First-principles data

- L12 Pd3Au (Pm-3m): DFT (PBE) volume 16 Å³/atom
- In₃NPAs (No. 156), +1.5% strain applied along the [0001] axis: PBE+D3(BJ) volume 23 Å³/atom
- SnHf₅N₈ (No. 166): DFT (PBE) volume 13 Å³/atom
- TaTe₄ (tantalum tetratelluride) (No. 124), -1.2% biaxial strain parallel to (001): DFT (PBE) volume 30 Å³/atom; vs experiment: unstrained TaTe4 (P4cc): volume = 28.89 Å³/atom (diffraction)
- Li₂InGaO₄ (No. 12): r²SCAN+D3(BJ)-ATM volume 10 Å³/atom
- NaBaCeSbO₆ (No. 216), -1% strain applied along the [111] axis: DFT (PBEsol) volume 15 Å³/atom
- InBPSb (No. 160), pressurized to 3 GPa: optB88-vdW volume 22 Å³/atom
- InGaAsSb (No. 31): SevenNet-0 (machine-learned potential) volume 30 Å³/atom
- ScZrCo₂In (No. 65): DFT (PBE) volume 17 Å³/atom
- OsZr (No. 221): DFT (PBE) volume 18 Å³/atom; vs experiment: volume = 17.37 Å³/atom (diffraction)
- SiO2 (P6222): PBE+D3 volume 14 Å³/atom; vs experiment: volume = 13.23 Å³/atom (diffraction)
- SiGeC₂ (No. 187), -1.5% biaxial strain parallel to (101̄0): GFN1-xTB (tight binding) volume 18 Å³/atom